{"formula": "In3GaP3As", "sg": "Cm", "case": "+1.2% biaxial strain in the (001) plane", "xc": "PET-MAD-S 1.6 (machine-learned potential)", "lowest ω_opt(Γ) (< 0 if imaginary) [cm^-1]": 54.94}
{"formula": "La5AgS8", "sg": "No. 216", "xc": "B1WC", "theoretical energy band gap [eV]": 3.1}
{"formula": "titanium nitride (TiN)", "sg": "No. 187", "xc": "r2SCAN", "volume per atom [Å³ per atom]": 10, "lab value": "TiN (Fm-3m): volume = 9.49 Å³/atom (diffraction)"}
{"formula": "BeTa", "sg": "No. 63", "xc": "r2SCAN", "electron-phonon coupling strength λ": 0.598, "electron mean free path λ (300 K) [nm]": 3.777}
{"formula": "Sr2AsCl", "sg": "No. 166", "case": "+3% biaxial strain in the (0001) plane, other dimensions held", "xc": "vdW-DF2", "total energy per atom referenced to zero strain [meV/atom]": 12.47, "average in-plane normal stress (+ tensile, − compressive) [GPa]": 2.066}
{"formula": "Co2AlSi", "sg": "Fm-3m", "case": "-0.8% biaxial strain in the (110) plane", "xc": "r2SCAN", "density [g/cm³]": 6.719, "mean NN distance [Å]": 2.392, "shortest Co–neighbor distance in the first coordination shell [Å]": 2.391, "maximum first-shell bond length around cobalt [Å]": 2.416, "perpendicular strain ε⊥ along the (110) normal [%]": 0.535}
{"formula": "SnO", "sg": "Pmn21", "xc": "r2SCAN+rVV10", "volume per atom [Å³ per atom]": 19, "lab value": "SnO (P4/nmm): volume = 18.13 Å³/atom (296 K, diffraction)"}
{"formula": "In3Ga3As2Sb4", "sg": "Pmm2", "xc": "PBEsol", "arithmetic mean of the Voigt and Reuss shear moduli [GPa]": 25.72, "E_VRH [GPa]": 65.99, "ν (Hill average)": 0.283, "Vickers hardness predicted by an empirical model [GPa]": 3.884, "polycrystalline longitudinal sound velocity [km/s]": 3.893, "transverse elastic wave velocity in the polycrystal [km/s]": 2.142}